First-principles data

DFT-r2SCAN run on ReIrGa6 [Pmn2_1] finished: calculated band gap = 0.85 eV
DFT-r2SCAN run on RbSrBiF6 [P-6] finished: volume = 15.4 Å³/atom
DFT-HSE06 run on TiGeSe3 [Pnma] finished: calculated least direct gap = 0.63 eV
r2SCAN+U run on Ni3Pt4O8 [P-1] finished: calculated band gap = 0.00 eV
HSEsol run on NaCuSnSe2 [P4/nmm] finished: energy of formation = -0.61 eV/atom
DFT-r2SCAN run on LiCu4FeO8 [R3m] finished: calculated band gap = 0.08 eV
DFT-r2SCAN run on rutile-type ZnF2 finished: volume = 11.5 Å³/atom; vs lab value: volume = 11.56 Å³/atom (diffraction)
DFT-r2SCAN run on NaVWO6 [P2_1/m] finished: energy of formation = -2.41 eV/atom